Calculated properties

| crystal | symmetry | system | method | remark | result | lab value |
|---|---|---|---|---|---|---|
| semi-Heusler copper manganese antimonide | - | Bi_Sb, on 1 of 8 sublattice sites | r2SCAN | not the ground state | DOS near EF (about ±0.4 eV) 0.310 states/eV per atom; spin polarisation in the vicinity of the Fermi level -3.70 %; total spin magnetic moment of the cell 37.82 μB; maximum site-projected spin moment 4.257 μB | - |
| PtHg4 | #229 | Mg_Hg, 12.5% Mg-doped | r2SCAN | - | DOS near EF (about ±0.4 eV) 0.185 states/eV per atom | - |
| Ni6Cd2HgPb3 | P-6m2 | - | PBEsol | - | DOS near EF (about ±0.4 eV) 0.579 states/eV per atom | - |
| SbOBr3 | #12 | - | rVV10 | doubtful: the average over energy may be far from the value at the Fermi level itself, and can even change the other way | DOS near EF (about ±0.4 eV) 0.414 states/eV per atom | - |
| La3Te2S | #139 | - | WC | - | DOS near EF (about ±0.4 eV) 0.553 states/eV per atom | - |
| bcc metallic lithium | - | - | revTPSS | - | DOS near EF (about ±0.4 eV) 0.481 states/eV per atom | - |
| WMo7N8 | #187 | B_N (site 4 of 4), 12.5% B-doped | r2SCAN | doubtful: the average over energy may be far from the value at the Fermi level itself, and can even change the other way | DOS near EF (about ±0.4 eV) 0.348 states/eV per atom | - |
| HfZrTiN3 | P3m1 | - | PBE | - | DOS near EF (about ±0.4 eV) 0.343 states/eV per atom | - |
| Pd5GaAs | #123 | - | PBE | - | DOS near EF (about ±0.4 eV) 0.187 states/eV per atom | - |
| L10 CuNi | #123 | - | WC | doubtful | DOS near EF (about ±0.4 eV) 1.179 states/eV per atom; direction-averaged ωp 5.648 eV; basal-plane Drude plasma energy ħω_p 5.902 eV; ωp ∥ c 5.103 eV; orientation-averaged ρλ product 6.766 10⁻¹⁶ Ω m²; resistivity–mean free path product in the basal plane 5.997 10⁻¹⁶ Ω m² | - |
| Mo | Im-3m | - | AM05 | - | DOS near EF (about ±0.4 eV) 0.647 states/eV per atom; direction-averaged ωp 8.479 eV; orientation-averaged ρλ product 6.144 10⁻¹⁶ Ω m² | plasma energy = 7.2 eV (295 K, Drude fit); Mo (Im-3m): product of resistivity and mean free path = 7.7 10⁻¹⁶ Ω m² (film, 295 K, by Fuchs' model, Fuchs-Sondheimer fit of resistivity against thickness) |
| NiAs-type CrTe | P63/mmc | - | PBEsol | - | DOS near EF (about ±0.4 eV) 0.677 states/eV per atom; spin polarisation in the vicinity of the Fermi level 33.12 %; maximum site-projected spin moment 3.263 μB | ordered moment = 2.45 μB (NiAs type, for Cr) |